Simulation summary

Formula; Space group; System; Functional; Average volume per atom [Å3/atom]; measured
ZnRh₂In intermetallic; Fm-3m, cubic; -; PBEsol; 15; -
scandium tin oxide (ScSnO₂); R-3m, rhombohedral; -; SevenNet-0 (machine-learned potential); 15; -
B₄N₂PAs; R3m, rhombohedral; -0.5% [0001] uniaxial strain; PBEsol; 9; -
Al₃BN₃P; P3m1, trigonal; -; TM; 11; -
lead magnesium tin selenide (Pb₂MgSnSe₄); P2/m, monoclinic; -; r2SCAN; 27; -
HfTa3P4; Pm-3m; -; r²SCAN+rVV10+SOC; 16; -
ordered Mg₀.₃₇₅Hg₀.₆₂₅S₀.₇₅Se₀.₂₅; P3m1, trigonal; -; r2SCAN; 26; -
ordered AlP₀.₈Sb₀.₂; Imm2, orthorhombic; -; LDA; 21; -
B2 MgTl; Pm-3m; -; r2SCAN; 24; volume 23.88 Å³/atom (diffraction)
niobium cobalt iridium silicide (NbCoIrSi₂); I-4m2, tetragonal; -; PET-OMat-S (machine-learned potential); 14; -
L11 CuPt; -; at p = 6 GPa; PBEsol; 13; -
yttrium scandium indium nitride (YScIn₂N₄); P4mm, tetragonal; (001)-plane biaxial strain: -2%; HISS; 12; -
magnesium scandium tungsten oxide (MgScWO₄); Imma, orthorhombic; -; PBEsol; 11; -
orthorhombic lanthanum indate; -; -; mBEEF; 14; volume 13.97 Å³/atom (295 K, diffraction)
AuGeSb; P2₁3, cubic; -; HISS; 22; -
Ti2CO; P4/mmm; -; r²SCAN+rVV10; 10; -